Calculated properties

Q: What does r2SCAN meta-GGA give for B27 SiTi (uniaxial [010] strain of +0.5%)?
A: The volume is 14.8 Å³/atom.

Q: What does r2SCAN meta-GGA give for GeSi₂ (P3̄m1)?
A: The volume is 21.0 Å³/atom.

Q: What does DFT-LDA give for ordered SnS₀.₅Se₀.₅ (Cm)?
A: The volume is 24.4 Å³/atom.

Q: What does GFN1-xTB (tight binding) give for C₄HfSi₃ (P3m1) (at 6 GPa)?
A: The volume is 12.1 Å³/atom.

Task: estimate the rigid-ion Morse (force field) result for Zr3TiO8 (C222).
Answer: volume 13.6 Å³/atom

Q: What does rev-vdW-DF2 give for hafnium zirconium tantalum selenide (HfZrTa₂Se₈) (P2/m) ((001)-plane biaxial strain: +4.5%)?
A: The volume is 24.9 Å³/atom.

Task: estimate the GFN1-xTB (tight binding) result for CGe₅Si₄Sn₂ (Cm) (at 6 GPa) (remark: doubtful: the cells may differ in a second way, such as a distortion that only some of them made, so their differences needn't come from the stated change).
Answer: volume 20.1 Å³/atom

Measurements on S2Si (I-42d) find a volume of 21.34 Å³/atom (diffraction).
Task: estimate the DFT-LDA result for HP3-S₂Si.
Answer: volume 20.7 Å³/atom

Q: What does PW91 give for F₂KPb₂Sb (P6̄m2) (at 2 GPa)?
A: The volume is 24.6 Å³/atom.

Q: What does DFT (PBEsol) give for ordered Ge₁.₅Si₁.₅N₄ (Pm) (at 4 GPa)?
A: The volume is 11.2 Å³/atom.

Q: What does rev-vdW-DF2 give for tin carbide (Sn₃C₂) (Imm2)?
A: The volume is 19.0 Å³/atom.

Task: estimate the PET-MAD-S 1.6 (machine-learned potential) result for TiVMoSi6 (P2).
Answer: volume 13.1 Å³/atom